DFT-r2SCAN gives SrGaH5 (strontium gallium hydride) (Pnma) a shear modulus of 17 GPa and a Young's modulus E of 41 GPa.
DFT-r2SCAN gives LaTiNbO6 (lanthanum titanium niobium oxide) (P312) a shear modulus of 56 GPa and a Young's modulus E of 148 GPa.
DFT-r2SCAN gives NaCaNdF6 (sodium calcium neodymium fluoride) (P3) a shear modulus of 44 GPa and a Young's modulus E of 113 GPa.
r2SCAN+rVV10 gives intermetallic MgTc (Pm-3m) a shear modulus of 51 GPa and a Young's modulus E of 132 GPa.
r2SCAN+rVV10 predicts that CaZnS2 (calcium zinc sulfide) (Pmn21) has a shear modulus of 34 GPa and a Young's modulus E of 86 GPa.
DFT-r2SCAN predicts that zirconium germanate (I41/amd) has a shear modulus of 89 GPa and a Young's modulus E of 235 GPa.
DFT-r2SCAN predicts that SrCe2N3 (strontium cerium nitride) (P63/mmc) has a shear modulus of 63 GPa and a Young's modulus E of 160 GPa.
When AlN (P63mc) is measured, the shear modulus is 131 GPa and the Young's modulus is 310 GPa (hexagonal). r2SCAN+rVV10 predicts that wurtzite AlN (P63mc) has a shear modulus of 132 GPa and a Young's modulus E of 328 GPa.
r2SCAN+rVV10 gives CsAgCu2Cl4 (cesium silver copper chloride) (I222) a shear modulus of 5 GPa and a Young's modulus E of 12 GPa.
Experiment gives Ti3Al (P63/mmc) a shear modulus of 59 GPa and a Young's modulus of 145 GPa (α2). DFT-PBEsol predicts that D019 trititanium aluminide has a shear modulus of 63 GPa and a Young's modulus E of 162 GPa.
DFT-r2SCAN predicts that intermetallic Fe2Co3Al (P-3m1) has a shear modulus of 123 GPa and a Young's modulus E of 307 GPa.
DFT-r2SCAN predicts that intermetallic Cu23Sn6 (Fm-3m) has a shear modulus of 33 GPa and a Young's modulus E of 90 GPa.
DFT-r2SCAN predicts that InAlN2 (indium aluminum nitride) (P3m1) has a shear modulus of 81 GPa and a Young's modulus E of 210 GPa.
DFT-r2SCAN predicts that pyrochlore Lu2V2O7 has a shear modulus of 99 GPa and a Young's modulus E of 258 GPa.
r2SCAN+rVV10 predicts that Na2GeS3 (P-1) has a shear modulus of 14 GPa and a Young's modulus E of 35 GPa.
DFT-r2SCAN predicts that Ba3DyRuIrO9 (P63mc) has a shear modulus of 50 GPa and a Young's modulus E of 132 GPa.
DFT-r2SCAN gives Ti6C3O2 (C2/m) a shear modulus of 137 GPa and a Young's modulus E of 337 GPa.
DFT-r2SCAN gives ZnAl4As4Se (R3m) a shear modulus of 42 GPa and a Young's modulus E of 105 GPa.
DFT-r2SCAN predicts that intermetallic ZrPt6Ga (P4/mmm) has a shear modulus of 83 GPa and a Young's modulus E of 223 GPa.
DFT-r2SCAN gives olivine-type Fe2SiSe4 a shear modulus of 28 GPa and a Young's modulus E of 72 GPa.
r2SCAN+rVV10 predicts that BiScTe3 (bismuth scandium telluride) (R3m) has a shear modulus of 20 GPa and a Young's modulus E of 50 GPa.
DFT-r2SCAN predicts that intermetallic V6PdGa (Pm-3) (NM calculation) has a shear modulus of 84.2 GPa and a Young's modulus E of 221 GPa.
Experiment gives Se (P3121) a shear modulus of 9.2 GPa (trigonal, isotropic value for single-crystal data) and a Young's modulus of 24 GPa. DFT-r2SCAN predicts that trigonal Se (P3121) has a shear modulus of 8 GPa and a Young's modulus E of 19 GPa.
r2SCAN+rVV10 predicts that SnO (Pmn21) has a shear modulus of 15 GPa and a Young's modulus E of 37 GPa.